{"formula": "rhombohedral Ba2TlNbO6", "sg": "R-3", "xc": "HSE06", "average electron effective mass [m0]": 0.35}
{"formula": "tetragonal AlNb4Mo5", "sg": "P4/mmm", "xc": "r2SCAN", "atomic volume [A^3/atom]": 16.5}
{"formula": "orthorhombic BaNiGe2", "sg": "Cmcm", "xc": "vdW-DF3-opt2", "density of states within about 0.2 eV of the Fermi energy [states/eV per atom]": 0.637}
{"formula": "triclinic C6H16O4P2", "sg": "P-1", "case": "pressurized to 2 GPa", "xc": "rVV10", "atomic volume [A^3/atom]": 7.9, "experiment": "C6H16O4P2 (P-1) at ambient pressure: volume 9.21 Å³/atom (294 K, diffraction)"}
{"formula": "rhombohedral GaSb2Se", "sg": "R3m", "case": "+3.6% [0001]/[11-20] shear strain", "xc": "r2SCAN+D3(BJ)", "nearest-neighbor distance averaged over all atoms [Å]": 2.697, "shortest Ga–X distance (X in the first shell) [Å]": 2.556, "d_max from Ga to its first coordination shell [Å]": 2.561}
{"formula": "tetragonal Sc4ZrN5", "sg": "I4/m", "xc": "r2SCAN+SOC", "ΔH_f [eV atom⁻¹]": -2.19}
{"formula": "Ba2IrPtIn4", "sg": "Amm2", "case": "-1% uniaxial strain along [010]", "xc": "r2SCAN", "d_max from Ba to its first coordination shell [Å]": 3.749, "mean strain normal to the load axis [%]": 0.432}
{"formula": "hexagonal FeCo5Ge3", "sg": "P63/mcm", "xc": "PET-OMat-S (machine-learned potential)", "ΔH_f [eV atom⁻¹]": -0.11}
{"formula": "tetragonal Ba2Pt3CuSn4", "sg": "P-4m2", "case": "pressurized to 1.5 GPa", "xc": "r2SCAN", "lattice parameter a [Å]": 4.723, "lattice parameter c [Å]": 10.62, "ρ [g/cc]": 9.804, "nearest-neighbor distance averaged over all atoms [Å]": 2.859, "shortest Ba–X distance (X in the first shell) [Å]": 3.513, "d_max from Ba to its first coordination shell [Å]": 4.041}
{"formula": "tetragonal TiFe2Zn", "sg": "P4/mmm", "case": "with the lattice vectors of TiFe2Cd", "xc": "PBEsol+DMFT", "computed energy band gap [eV]": 0.00}
{"formula": "HfNb2In", "sg": "P4/mmm", "xc": "PBEsol+DMFT", "maximum dynamically screened moment of a d shell in the paramagnetic state [μB]": 0.132, "max. d-shell μ_inst [μB]": 1.736, "quasiparticle mass enhancement": 1.105}
{"formula": "triclinic C10H5ClO3", "sg": "P-1", "case": "pressurized to 4 GPa", "xc": "r2SCAN+D3(BJ)", "atomic volume [A^3/atom]": 9.0, "experiment": "C10H5ClO3 (P-1) at ambient pressure: volume 11.05 Å³/atom (100 K, diffraction)"}
{"formula": "tetragonal SrPtGe3", "sg": "I4mm", "xc": "PBEsol", "atomic volume [A^3/atom]": 20.3}
{"formula": "trigonal WMoAs2Br2", "sg": "P3m1", "case": "ε_biax = -1% in the (0001) plane", "xc": "GW (G0W0 from PBEsol)", "computed smallest valence-to-conduction band gap at the same k-point [eV]": 1.247}
{"formula": "monoclinic GeH3F", "sg": "P21/c", "xc": "rMS-RPBEl", "computed energy band gap [eV]": 6.23}
{"formula": "perovskite potassium trifluorozincate", "sg": "Pm-3m", "xc": "AM05", "computed energy band gap [eV]": 3.65}
{"formula": "rhombohedral SnCd4Se4Te", "sg": "R3m", "xc": "LDA", "remark": "doubtful: it includes the strain energy of another functional's geometry", "ΔH_f [eV atom⁻¹]": -0.43}
{"formula": "rhombohedral CdHg3S4", "sg": "R3m", "case": "+1.2% uniaxial deformation along [11-20]", "xc": "Stillinger-Weber (force field)", "atomic volume [A^3/atom]": 25.2}
{"formula": "rhombohedral Ba2CoB2O6", "sg": "R-3m", "case": "(0001) in-plane biaxial strain of +3.6%, no out-of-plane cell relaxation", "xc": "mBEEF", "remark": "doubtful: the average over energy may be far from the value at the Fermi level itself, and can even change the other way", "density of states within about 0.4 eV of the Fermi energy [states/eV per atom]": 0.254}
{"formula": "C8H6O4S2W", "sg": "P-1", "case": "at 1 GPa", "xc": "HSE06+D3", "average electron effective mass [m0]": 2.80}
{"formula": "tetragonal Nb2MoPt", "sg": "P4/mmm", "xc": "LDA", "density of states within about 0.2 eV of the Fermi energy [states/eV per atom]": 0.885, "mean Fermi velocity ⟨v_F⟩ [10⁵ m/s]": 3.984}
{"formula": "monoclinic ScAu6Zn", "sg": "C2/m", "case": "ordered, space group P4/mmm", "xc": "HSE06", "computed energy band gap [eV]": 0.00}
{"formula": "rhombohedral Sn3CuNi2", "sg": "R-3c", "case": "with the lattice vectors of Sn3CuAg2", "xc": "PBEsol", "C33 [GPa]": 64.53, "C44 [GPa]": 29.92, "Poisson's ratio ν_H in the Hill approximation": 0.190, "aggregate compressional wave velocity V_P [km/s]": 3.035, "polycrystalline transverse sound velocity [km/s]": 1.878, "Debye temperature from elastic constants [K]": 223.0}
{"formula": "tetragonal Nb5MoCo4", "sg": "P4/mmm", "case": "ε_biax = -1% in the (001) plane", "xc": "TM", "density of states within about 0.2 eV of the Fermi energy [states/eV per atom]": 1.175}
{"formula": "trigonal In2ZrCl6", "sg": "P-31m", "xc": "rev-vdW-DF2", "remark": "doubtful", "average electron effective mass [m0]": 1.98}
{"formula": "Ir7Sn", "sg": "Fm-3m", "xc": "GFN1-xTB (tight binding)", "atomic volume [A^3/atom]": 14.9}
{"formula": "tetragonal La2PdPtGa4Al8", "sg": "I4/mmm", "xc": "PET-OMat-S (machine-learned potential)", "ΔH_f [eV atom⁻¹]": -0.63}
{"formula": "hexagonal Zr4ZnC2Bi", "sg": "P-6m2", "xc": "PBEsol", "reflectance (589 nm) [%]": 48.60, "n(589 nm)": 2.671, "589 nm extinction coefficient": 2.704, "n(193 nm)": 1.824, "193 nm extinction coefficient": 2.341}
{"formula": "tetragonal IrCo8", "sg": "I4/mmm", "case": "pressurized to 12 GPa", "xc": "PET-OMat-S (machine-learned potential)", "atomic volume [A^3/atom]": 10.2}
{"formula": "tetragonal Fe3Pt2Ni3", "sg": "P-4m2", "xc": "r2SCAN", "density of states within about 0.2 eV of the Fermi energy [states/eV per atom]": 0.713, "spin polarization ratio near the Fermi energy [%]": -63.80, "maximum local spin moment [μB]": 3.194}
{"formula": "monoclinic Ti2HfS4Se2", "sg": "Cm", "xc": "r2SCAN+D3(BJ)", "lattice parameter a [Å]": 18.31, "unit cell dimension b [Å]": 3.528, "lattice parameter c [Å]": 5.879, "ρ [g/cc]": 4.901, "nearest-neighbor distance averaged over all atoms [Å]": 2.464, "β (conventional cell) [°]": 90.10}
{"formula": "Hf3ZrS5Te3", "sg": "P3m1", "case": "+1.6% biaxial strain in the (0001) plane", "xc": "HSE06+D3(BJ)", "computed energy band gap [eV]": 0.26}